First-principles data

With MACE-MPA-0 (machine-learned potential), we obtain for CaGaSi (space group Pmmm) a volume of 21.6 Å³/atom.

Calculations on AgAuSn8 (space group C222) ((100) plane strained biaxially by +2%) with hybrid DFT (HSE06) yield a volume of 26.0 Å³/atom.

With DFT (PBEsol), we obtain for AgZn2GaSe4 (space group I-42m) (-2.4% uniaxial strain along [110]) a volume of 23.1 Å³/atom.

Calculations on YOs2P2 (space group I4/mmm) with r2SCAN+rVV10 yield a volume of 15.7 Å³/atom.

With r2SCAN+rVV10, we obtain for ordered Ba0.5Sr2.5NiO4 (space group C2) a volume of 15.7 Å³/atom.

Calculations on L12 Pt3Pd with BEEF-vdW yield a volume of 15.8 Å³/atom.

With DFT (PBEsol), we obtain for Zr2Ir3Cd2 (space group R-3m) (+2.4% uniaxial strain along [1-100]) a volume of 18.6 Å³/atom.

Calculations on MoV (space group Pm-3m) with DFT (r2SCAN) yield a volume of 14.3 Å³/atom.

Calculations on Pt2Cu2AsPS4 (space group Cm) with HISS+SOC yield a volume of 16.8 Å³/atom.

With BLYP, we obtain for Ga3InN3As (space group P3m1) a volume of 17.4 Å³/atom.

Calculations on ordered Sc0.5In0.5N (space group C2/m) (+2.4% [001] uniaxial strain) with DFT (r2SCAN) yield a volume of 12.3 Å³/atom.

Calculations on TaMnIr2 (space group P4/mmm) with HSEsol (remark: doubtful: it relaxed to a cell whose proportions differ from the given one's by over 8%) yield a volume of 14.7 Å³/atom.

Calculations on V2AlC MAX phase with HISS yield a volume of 11.4 Å³/atom.

Calculations on ordered Ga0.5Al0.5As (space group P3m1) ((0001) plane strained biaxially by +1%) with r2SCAN+D3(BJ) yield a volume of 22.9 Å³/atom.

With hybrid DFT (HSE06), we obtain for ordered K1.5Rb0.5Sn0.5Ge0.5As2 (space group P1) a volume of 33.5 Å³/atom.

With DFT (PBEsol), we obtain for Hf3SiO8 (space group P-43m) a volume of 10.2 Å³/atom.

With DFT (r2SCAN), we obtain for B2AsP (space group P-4m2) a volume of 12.6 Å³/atom.

Measurements on unstrained Si (Fd-3m) find a volume of 20.02 Å³/atom (298 K, diffraction). With hybrid DFT (HSE06), we obtain for open-framework Si (Si24) (space group Cmcm) (-1.6% [010] uniaxial strain) a volume of 21.4 Å³/atom.

With PET-OMat-S (machine-learned potential), we obtain for Sn5SSe2Te2 (space group R3m) a volume of 29.3 Å³/atom.

Calculations on Cu2CdGeSSe3 (space group Cm) with DFT-LDA yield a volume of 21.7 Å³/atom.

Calculations on CaReF6 (space group R-3) with DFT (PBEsol) yield a volume of 18.1 Å³/atom.

With rMS-RPBEl, we obtain for LaSc2Al3 (space group P4/mmm) a volume of 22.1 Å³/atom.

Experimentally, ZrO2 (P21/c) at ambient pressure has a volume of 11.70 Å³/atom (diffraction). Calculations on anatase-type ZrO2 (pressure: 8 GPa) with rigid-ion Morse (force field) yield a volume of 13.7 Å³/atom.

Calculations on Ti3Zn (space group Pm-3n) with DFT (r2SCAN) yield a volume of 16.0 Å³/atom.